- Na3Ca3AsSb2 (P-62m): HSE computed band gap 1.75 eV
- PtCl3I (C2/m), -1.2% biaxial strain in the (001) plane: HSE06+D3(BJ) computed band gap 1.32 eV
- CaNb2Pt2 (I4/mmm): HSEsol computed band gap 0.00 eV
- Pt5Ag (Cmmm), constrained to the Pt5Cu lattice: SCAN+rVV10 computed band gap 0.00 eV
- Ba2CaSr3F6 (C2/m): r²SCAN computed band gap 0.00 eV
- KCaAs (P4/nmm), constrained to the KCaP lattice: HSE computed band gap 2.35 eV
- GeSe (P3m1): HSE computed band gap 0.55 eV; vs expt.: GeSe (Pnma): band gap = 1.2 eV (optical)
- Ba2Ca2SiGeO8 (Pm): GW (G₀W₀@r2SCAN) computed band gap 6.31 eV
- TiZrIn (I4mm), constrained to the ScZrIn lattice: HSE computed band gap 0.00 eV
- Hg4S2SeTe (I-42m), on the lattice of Cd4S2SeTe: HSE computed band gap 0.00 eV
- Ru6ZnSi (P4/mmm): LDA computed band gap 0.00 eV
- NiSn4 (I4/mmm), biaxially strained by +2.4% in the (001) plane, cell otherwise fixed: HSE computed band gap 0.00 eV